Q: What does HSE06, of the electrons alone, at long wavelengths give for the rubidium lutetium oxide RbLuO<sub>2</sub> [No. 166]?
A: The n<sub>max</sub> − n<sub>min</sub> is 0.083 and the RI is 1.833.

Q: What does r²SCAN+U, of the electrons alone, at long wavelengths give for the strontium bismuth vanadium oxide Sr<sub>2</sub>BiVO<sub>6</sub> [No. 36]?
A: The n<sub>max</sub> − n<sub>min</sub> is 0.159 and the RI is 1.907.

Task: estimate the r²SCAN, of the electrons alone, at long wavelengths result for SiSe [Cmc21].
Answer: n<sub>max</sub> − n<sub>min</sub> 0.602 and RI 2.756

Task: estimate the HSE06, of the electrons alone, at long wavelengths result for Na<sub>2</sub>ZnSi<sub>3</sub>O<sub>8</sub> [No. 4].
Answer: n<sub>max</sub> − n<sub>min</sub> 0.022 and RI 1.544

Q: What does HSE06, of the electrons alone, at long wavelengths give for beta-Zn<sub>2</sub>P<sub>2</sub>O<sub>7</sub> [No. 12]?
A: The n<sub>max</sub> − n<sub>min</sub> is 0.027 and the RI is 1.709.

Task: estimate the r²SCANh, of the electrons alone, at long wavelengths result for the zinc zirconium oxide Zn<sub>2</sub>Zr<sub>3</sub>O<sub>8</sub> [No. 186].
Answer: n<sub>max</sub> − n<sub>min</sub> 0.255 and RI 2.021

Q: What does HSE06, on the structure from r²SCAN+U, of the electrons alone, at long wavelengths give for Mn2FeTaO6 [R3]?
A: The n<sub>max</sub> − n<sub>min</sub> is 0.082 and the RI is 2.242.

Q: What does HSE06, on the structure from r²SCAN+U, of the electrons alone, at long wavelengths give for Fe9Ti7O24 [P1]?
A: The n<sub>max</sub> − n<sub>min</sub> is 0.250 and the RI is 2.402.

Q: What does r²SCAN0, of the electrons alone, at long wavelengths give for cubic spinel ZnGa<sub>2</sub>O<sub>4</sub>?
A: The n<sub>max</sub> − n<sub>min</sub> is 0.000 and the RI is 1.863.
In the lab, it shows a refractive index of 1.948 (spinel, single crystal, at 600 nm, ellipsometry).

Task: estimate the r²SCANh, of the electrons alone, at long wavelengths result for RbTaS5 (rubidium tantalum sulfide) [P21/c, monoclinic].
Answer: n<sub>max</sub> − n<sub>min</sub> 0.540 and RI 2.209

Q: What does HSE06, on the structure from r²SCAN+U, of the electrons alone, at long wavelengths give for Mo2O3 [R-3c]?
A: The n<sub>max</sub> − n<sub>min</sub> is 0.014 and the RI is 2.623.

Q: What does HSE06, of the electrons alone, at long wavelengths give for the mercury zirconium oxide HgZr<sub>2</sub>O<sub>5</sub> [No. 63]?
A: The n<sub>max</sub> − n<sub>min</sub> is 0.085 and the RI is 2.037.

Task: estimate the PBE0, of the electrons alone, at long wavelengths result for the radium calcium dysprosium oxide RaCaDy<sub>4</sub>O<sub>8</sub> [No. 26].
Answer: n<sub>max</sub> − n<sub>min</sub> 0.036 and RI 1.948

Task: estimate the HSE06, of the electrons alone, at long wavelengths result for Cu3ScS3 [R-3].
Answer: n<sub>max</sub> − n<sub>min</sub> 0.179 and RI 2.866

Q: What does HSE06, of the electrons alone, at long wavelengths give for the magnesium tantalum oxide MgTa<sub>2</sub>O<sub>6</sub> [No. 60]?
A: The n<sub>max</sub> − n<sub>min</sub> is 0.144 and the RI is 1.992.
Experimentally, MgTa2O6 (P42/mnm) has a refractive index of 2.18 (along c, direct focusing in a polarizing microscope).

Task: estimate the r²SCAN, of the electrons alone, at long wavelengths result for SrCaF4 [Cmc21].
Answer: n<sub>max</sub> − n<sub>min</sub> 0.012 and RI 1.463